Calculated properties

V5ReFe4 (space group P4/mmm); rVV10; second-order elastic constant C13 160.8 GPa; second-order elastic constant C33 304.6 GPa; second-order elastic constant C44 81.28 GPa; largest single-site spin moment (m_max) 1.103 Bohr magnetons; Poisson's ratio (Voigt–Reuss–Hill average) 0.334; polycrystalline P-wave velocity 6.077 km s⁻¹
Y2S2Te (space group P-3m1); r2SCAN; second-order elastic constant C13 47.35 GPa; second-order elastic constant C33 96.25 GPa; second-order elastic constant C44 39.20 GPa; Poisson's ratio (Voigt–Reuss–Hill average) 0.327; polycrystalline P-wave velocity 4.656 km s⁻¹; aggregate shear-wave velocity V_S 2.360 km s⁻¹
PtAl (space group P63/mmc); PBEsol; second-order elastic constant C13 108.7 GPa; second-order elastic constant C33 386.1 GPa; second-order elastic constant C44 85.59 GPa; Poisson's ratio (Voigt–Reuss–Hill average) 0.394
CsSrP (space group P4/nmm); r2SCAN; second-order elastic constant C13 14.06 GPa; second-order elastic constant C33 35.34 GPa; second-order elastic constant C44 4.37 GPa; Poisson's ratio (Voigt–Reuss–Hill average) 0.309; polycrystalline P-wave velocity 3.037 km s⁻¹; aggregate shear-wave velocity V_S 1.597 km s⁻¹
Ba2OPo (space group P4/nmm); PBEsol; second-order elastic constant C13 13.10 GPa; second-order elastic constant C33 69.92 GPa; second-order elastic constant C44 10.03 GPa; Poisson's ratio (Voigt–Reuss–Hill average) 0.303; polycrystalline P-wave velocity 3.024 km s⁻¹; aggregate shear-wave velocity V_S 1.609 km s⁻¹
Fe9Al2Ge (space group P-3m1); PBEsol; second-order elastic constant C13 100.1 GPa; second-order elastic constant C33 376.7 GPa; second-order elastic constant C44 62.83 GPa; largest single-site spin moment (m_max) 2.300 Bohr magnetons; Poisson's ratio (Voigt–Reuss–Hill average) 0.336; polycrystalline P-wave velocity 6.195 km s⁻¹
CrRh6Ag (space group P4/mmm); r2SCAN; second-order elastic constant C13 165.4 GPa; second-order elastic constant C33 337.6 GPa; second-order elastic constant C44 137.8 GPa; largest single-site spin moment (m_max) 2.551 Bohr magnetons; Poisson's ratio (Voigt–Reuss–Hill average) 0.280; polycrystalline P-wave velocity 5.744 km s⁻¹
Ba3SrTi4O10 (space group I4/mmm); PBEsol; second-order elastic constant C13 72.45 GPa; second-order elastic constant C33 163.9 GPa; second-order elastic constant C44 70.79 GPa; largest single-site spin moment (m_max) 0.096 Bohr magnetons; Poisson's ratio (Voigt–Reuss–Hill average) 0.259; polycrystalline P-wave velocity 6.440 km s⁻¹
BaHSeBr (space group P63mc); AM05; second-order elastic constant C13 9.96 GPa; second-order elastic constant C33 15.85 GPa; second-order elastic constant C44 9.50 GPa; Poisson's ratio (Voigt–Reuss–Hill average) 0.362
Co2NiAl2 (space group R3m); r2SCAN; second-order elastic constant C13 69.36 GPa; second-order elastic constant C33 340.3 GPa; second-order elastic constant C44 70.43 GPa; largest single-site spin moment (m_max) 1.538 Bohr magnetons; Poisson's ratio (Voigt–Reuss–Hill average) 0.291; polycrystalline P-wave velocity 6.220 km s⁻¹
PdCu2Ag (space group P4/mmm); LDA; second-order elastic constant C13 170.8 GPa; second-order elastic constant C33 191.7 GPa; second-order elastic constant C44 95.21 GPa; Poisson's ratio (Voigt–Reuss–Hill average) 0.368; polycrystalline P-wave velocity 4.806 km s⁻¹; aggregate shear-wave velocity V_S 2.195 km s⁻¹
AuAlGeSe4 (space group I-4), on the lattice of AuAlSiSe4; PBEsol; second-order elastic constant C13 39.14 GPa; second-order elastic constant C33 67.13 GPa; second-order elastic constant C44 28.44 GPa; Poisson's ratio (Voigt–Reuss–Hill average) 0.301; polycrystalline P-wave velocity 3.481 km s⁻¹; aggregate shear-wave velocity V_S 1.857 km s⁻¹
Cr2AlC (space group R3m); PBEsol; second-order elastic constant C13 116.0 GPa; second-order elastic constant C33 382.4 GPa; second-order elastic constant C44 140.9 GPa; Poisson's ratio (Voigt–Reuss–Hill average) 0.213; polycrystalline P-wave velocity 8.446 km s⁻¹; aggregate shear-wave velocity V_S 5.100 km s⁻¹; vs measured: Cr2AlC (211 MAX phase, P63/mmc): transverse speed of sound 4770 m/s; Cr2AlC (P63/mmc): Poisson's ratio 0.2, longitudinal speed of sound 7.215 km/s (polycrystal, ultrasonic speeds of sound)
Li2Ta2Se3S (space group P3m1); r2SCAN; second-order elastic constant C13 37.10 GPa; second-order elastic constant C33 122.1 GPa; second-order elastic constant C44 45.38 GPa; Poisson's ratio (Voigt–Reuss–Hill average) 0.218; polycrystalline P-wave velocity 4.470 km s⁻¹; aggregate shear-wave velocity V_S 2.685 km s⁻¹
MnGaAl (space group P42/mmc); PBEsol; second-order elastic constant C13 56.67 GPa; second-order elastic constant C33 315.4 GPa; second-order elastic constant C44 79.43 GPa; largest single-site spin moment (m_max) 1.407 Bohr magnetons; Poisson's ratio (Voigt–Reuss–Hill average) 0.229; polycrystalline P-wave velocity 6.337 km s⁻¹
Zn4SSe2Te (space group I-42m); PBEsol; second-order elastic constant C13 52.10 GPa; second-order elastic constant C33 87.48 GPa; second-order elastic constant C44 39.64 GPa; Poisson's ratio (Voigt–Reuss–Hill average) 0.305; polycrystalline P-wave velocity 4.403 km s⁻¹; aggregate shear-wave velocity V_S 2.333 km s⁻¹